RPBE+U gives trigonal Mn2PCl in P3m1 (spins ferromagnetic) a magnetic moment per atom of 1.98 μB per atom. TPSS gives tetragonal RuTiSr2O6 in P4/mmm (at 4.5 GPa) a magnetic moment per atom of 0.11 μB per atom. PBE predicts that orthorhombic ferric niobate (FeNbO4) in Cmmm (+2% biaxial strain in the (001) plane) (remark: not the ground state) has a magnetic moment per atom of 0.82 μB per atom. HSE06 predicts that monoclinic VTi3O8 in Cm has a magnetic moment per atom of 0.08 μB per atom. PBE+U predicts that tetragonal Ni3Y2La2O10 in I4/mmm has a magnetic moment per atom of 0.23 μB per atom. LDA gives Ti2AgCu3Al2 in Pm a magnetic moment per atom of 0.00 μB per atom. PBE predicts that rhombohedral FeNi in R-3m (+1.5% biaxial strain in the (0001) plane, other dimensions held) has a magnetic moment per atom of 1.65 μB per atom. Experimentally, unstrained Fe0.5Ni0.5 (alloy, Fm-3m) has a saturation moment per atom of 1.69 μB (experimental value quoted from Swartzendruber et al.). PBE gives Lu6Fe7Cu16 in Fm-3m a magnetic moment per atom of 0.54 μB per atom. TPSS gives cubic nickelous oxide (NiO) in Fm-3m (+1.5% biaxial strain in the (001) plane, other dimensions held) (remark: not the ground state) a magnetic moment per atom of 0.99 μB per atom. r2SCAN+rVV10 predicts that TiCrO2Br2 in Pmm2 (on the lattice of TiCrO2Cl2) has a magnetic moment per atom of 0.67 μB per atom. PBE+U predicts that monoclinic MnCaLiF6 in Cc has a magnetic moment per atom of 0.44 μB per atom. WC predicts that Zr2FeNi3 in R-3m has a magnetic moment per atom of 0.15 μB per atom.